* ordered CdS0.8Se0.2 (I-4m2): GGA-PBE (remark: doubtful: it includes the strain energy of another functional's geometry) ΔHf -0.64 eV atom⁻¹
* Al2 B1 Ga1 N4 (Pm): GGA-PBEsol V/N 9.5 Å³ per atom
* ReO3-type tungstia, (001) plane strained biaxially by +0.75%: PET-OMat-S (machine-learned potential) (remark: without LO-TO splitting) top zone-centre optical mode 615 cm-1
* LaMnPS (P4/nmm), at 4 GPa: MACE-MPA-0 (machine-learned potential) (remark: doubtful: it relaxed to a cell whose proportions differ from the given one's by over 8%) V/N 17.7 Å³ per atom
* Mo6 Pb1 S4 Se4 (P-1), +1% biaxial strain parallel to (001), zero out-of-plane strain: GFN1-xTB (tight binding) (remark: doubtful: the average over energy may be far from the value at the Fermi level itself, and can even change the other way) average DOS within approximately ±0.4 eV of the Fermi level 0.639 states/eV per atom
* cadmium tungsten carbide Cd2WC2 (Imm2): GGA-PBE (remark: doubtful) average DOS within approximately ±0.2 eV of the Fermi level 0.179 states/eV per atom
* barium palladium phosphide BaPd2P2 (P4/mmm), external pressure of 1 GPa: GGA-PBE relative change in volume ΔV/V0 -1.574 %
* ordered In0.25Ga0.5Al0.25As (Pm), uniaxially strained by +2.4% along [010]: GW (G0W0@PBE) theoretical bandgap 1.12 eV
* titanium aluminum silicide Ti4AlSi3 (Pm), (010) plane strained biaxially by -2.4%: LAK average DOS within approximately ±0.2 eV of the Fermi level 0.494 states/eV per atom
* orthorhombic dibarium silicate, external pressure of 2 GPa: PET-MAD-S 1.6 (machine-learned potential) V/N 15.6 Å³ per atom [experiment: Ba2SiO4 (Pnma) at ambient pressure: volume = 15.84 Å³/atom (diffraction)]
* ordered ZnS0.6Te0.4 (R3m): LDA K0 69 GPa
* intermetallic Lu6Co2In (Immm): GGA-PBE total magnetic moment per atom 0.00 μB/atom
* titanium(III) nitride (TiN), (110) plane strained biaxially by -1.5%: RPBE average DOS within approximately ±0.2 eV of the Fermi level 0.412 states/eV per atom, ⟨vF⟩ 7.141 10⁵ m/s
* 1T-HfSe2 (P-3m1), +3% biaxial strain in the (0001) plane, other dimensions held: PBE+rVV10L (remark: without LO-TO splitting) top zone-centre optical mode 199 cm-1
* 6H-SiC (P63mc), +1.5% biaxial strain in the (0001) plane: HSE06@PBE theoretical Eg (direct) 4.175 eV [experiment: unstrained SiC (3C, F-43m): smallest direct gap = 6.0 eV (298 K)]
* sodium scandium oxide NaScO2 (I4_1/amd), external pressure of 3 GPa: SCAN theoretical Eg (direct) 4.090 eV
* HfNbTi2Si4 (Pmmm), at 4 GPa: GGA-PBE average DOS within approximately ±0.2 eV of the Fermi level 0.559 states/eV per atom
* InGaAs2 (Cm): GGA-PBE ΔHf -0.30 eV atom⁻¹
* chromium germanium tritelluride (CrGeTe3), ultrathin sheet, in-plane strain: +2.4%, biaxial: HSEsol EA 4.35 eV
* HfZrGe2 (P4/mmm): LDA (VWN) average DOS within approximately ±0.2 eV of the Fermi level 0.251 states/eV per atom, ⟨vF⟩ 4.064 10⁵ m/s
* ordered AlP0.5Sb0.5 (P3m1): PBEsol+D3 lowest zone-centre optic mode frequency (negative when imaginary) 60.15 cm-1
* PtPdSi2 (Pmn21): GGA-PBE distance from silicon to the furthest atom in its first coordination sphere 2.862 Å
* indium aluminum oxide InAlO3 (P6_3/mmc), with the lattice vectors of InGaO3: GGA-PBE elastic stiffness c33 230.5 GPa, elastic stiffness c44 97.45 GPa, Hill-averaged Poisson ratio 0.258, polycrystalline P-wave velocity 6.764 km/s, polycrystalline transverse sound velocity 3.866 km/s, θD^el 558.4 K
* intermetallic LaNiZn2 (Cmmm), uniaxially strained by +3.6% along [010]: MACE-MPA-0 (machine-learned potential) V/N 20.0 Å³ per atom